Calculated properties

Task: estimate the PET-OMat-S (machine-learned potential) result for CSi<sub>9</sub> in Cm (remark: without LO-TO splitting).
Answer: highest zone-center phonon 709 cm-1

Q: What does WC give for alpha-Sc (remark: without LO-TO splitting)?
A: The highest zone-center phonon is 232 cm-1.
In the lab, Sc (P63/mmc) shows a highest zone-centre phonon of 230.5 cm⁻¹ (inelastic neutron scattering).

Q: What does PBE give for a sheet of PtSe2 (remark: without LO-TO splitting)?
A: The highest zone-center phonon is 223 cm-1.

Q: What does GFN1-xTB (tight binding) give for wurtzite GaP in P63mc (-1% biaxial strain in the (10-10) plane) (remark: without LO-TO splitting)?
A: The highest zone-center phonon is 325 cm-1.
Experimentally, unstrained GaP (F-43m) has a highest zone-centre phonon of 364.8 cm⁻¹ (far-infrared ellipsometry).

Task: estimate the PET-OMat-S+D3(BJ) (machine-learned potential) result for Li5PH2 in P4/mmm (remark: without LO-TO splitting).
Answer: highest zone-center phonon 928 cm-1

Task: estimate the LDA result for In4Sb3P in P-43m (remark: without LO-TO splitting).
Answer: highest zone-center phonon 282 cm-1

Q: What does PBE give for YGaAl<sub>2</sub>N<sub>4</sub> in P3m1 (-1% axial strain in the [0001] direction) (remark: without LO-TO splitting)?
A: The highest zone-center phonon is 792 cm-1.

Task: estimate the MACE-MPA-0 (machine-learned potential) result for ordered Mg<sub>0.5</sub>Zn<sub>0.5</sub>SiSb<sub>2</sub> in I-4 (remark: without LO-TO splitting).
Answer: highest zone-center phonon 304 cm-1